- cubic SrF2 (space group Fm-3m), (311) surface, 10.4 Å film: DFT-PBE ionization energy 6.88 eV; vs experimental value: SrF2 (Fm-3m): ionisation energy 10.96 eV (printed as work function, Fermi energy plus half the gap)
- ordered RbBr$_{0.5}$I$_{0.5}$ (110) (space group P4/mmm, no. 123), 10.6 Å film: HSE06@PBE ionization energy 6.41 eV
- HfTiN2Cl2 (space group Pmm2), sheet, 1 layer: DFT (LDA) (remark: doubtful) ionization energy 6.24 eV
- stishovite (SiO2) (space group P42/mnm), (001) surface, 8.1 Å film: PBE+D3(BJ) ionization energy 6.81 eV; vs experimental value: SiO2 (amorphous): ionisation energy 9.4 eV
- ordered Hf$_{0.5}$Ti$_{0.5}$O$_{2}$ (100) (space group P$\bar{4}$2$_{1}$m, no. 113), 9.5 Å film: DFT-HSE06 ionization energy 8.63 eV
- Mo3WS4Se4, sheet: HSE06@PBE (remark: doubtful) ionization energy 6.07 eV
- zinc-blende BP (space group F-43m), (110) surface, 7.9 Å film: DFT (LDA) ionization energy 5.82 eV
- Sb2 Se1 Te2, freestanding sheet: DFT-HSE06 (remark: doubtful) ionization energy 5.44 eV
- aluminium selenide (Al$_{2}$Se$_{3}$) (space group Cc, no. 9), (010) surface plane, 10.0 Å film: DFT-r2SCAN ionization energy 6.20 eV
- SnGeO4 (space group I-4m2), (100) surface, 3.9 Å film: DFT-PBEsol ionization energy 7.67 eV
- ordered Ga$_{0.4}$Al$_{0.6}$P (010) (space group Cm, no. 8), 5.8 Å film: DFT-r2SCAN ionization energy 5.76 eV
- InSbSeTe2 (space group R3m), sheet, 2 layers: revPBE+D3 (remark: doubtful) ionization energy 5.21 eV
- rock-salt barium telluride (110) (space group Fm$\bar{3}$m, no. 225), 12.5 Å film: HSE06@PBE ionization energy 4.33 eV; vs experimental value: BaTe (cubic, Fm-3m): ionisation energy 4.8 eV (298 K, photoelectric threshold)
- thortveitite-type indium germanate (110) (space group C2/m, no. 12), 16.0 Å film: DFT-PBE ionization energy 7.37 eV
- zinc-blende InAs (space group F-43m), (110) surface, 12.9 Å film: DFT-PBE ionization energy 4.77 eV; vs experimental value: ionisation energy 5.31 eV (single crystal, (110) face, 2.5e+15 carriers per cm³, 300 K, photoelectric emission)
- gallium(III) phosphide (GaP), (110) surface plane, 11.7 Å film: PBE+D3 ionization energy 5.17 eV; vs experimental value: ionisation energy 6.01 eV ((110) face)
- NaCuCl2 (space group P3m1), (11-20) surface, 8.1 Å film: r2SCAN+D3(BJ) ionization energy 4.51 eV
- In2NP (space group P3m1), (11-20) surface, 9.7 Å film: PW91 ionization energy 5.05 eV
- titanium(IV) sulfide (TiS$_{2}$) (space group I$\bar{4}$2d, no. 122), (110) surface plane, 7.6 Å film: HSE03 ionization energy 7.06 eV
- scheelite-type zirconium germanate (001), 10.5 Å film: WC ionization energy 7.32 eV
- magnesia (MgO), film, in (001) orientation,, about 8 Å thick, with Zn for the outermost Mg: HSE06@PBE ionization energy 6.28 eV
- γ-alane (010), 7.3 Å film: DFT-r2SCAN (remark: doubtful: the cells may differ in a second way, such as a distortion that only some of them made, so their differences needn't come from the stated change) ionization energy 7.44 eV
- Sr2HfSnO6 (space group I4/m), (100) surface, 5.8 Å film: DFT-HSE06 ionization energy 6.34 eV
- SnSSe (space group P63mc), sheet, 1 layer: MS2 (remark: doubtful) ionization energy 6.50 eV
- hafnium disulphide (HfS$_{2}$), freestanding sheet: DFT-PBEsol ionization energy 6.90 eV
- alpha-cadmium sulphate (100) (space group Pmn2$_{1}$, no. 31), 16.4 Å film: HSE06@PBE ionization energy 9.00 eV
- alpha-tin monoselenide (space group Pnma, no. 62), freestanding sheet, 2 layers: DFT-r2SCAN ionization energy 4.61 eV; vs experimental value: SnSe (orthorhombic (GeS-type, Pnma)): ionisation energy 4.92 eV ((100) face, XPS secondary cut-off)
- ordered In$_{0.5}$Ga$_{0.5}$Te, freestanding sheet: DFT-PBEsol (remark: doubtful) ionization energy 5.27 eV
- Al5P2As3 (space group R3m), (11-20) surface, 8.0 Å film: PBE+D3(BJ) ionization energy 5.49 eV
- B1 strontium sulphide (001), 9.0 Å film: HSE06@PBE ionization energy 5.23 eV
- GeSe2 (space group I-42d), (110) surface, 10.7 Å film: DFT (LDA) ionization energy 6.09 eV
- ordered Cd$_{0.5}$Zn$_{0.5}$Cl$_{2}$ (space group C2/m, no. 12), freestanding sheet, 1 layer: DFT (LDA) ionization energy 8.01 eV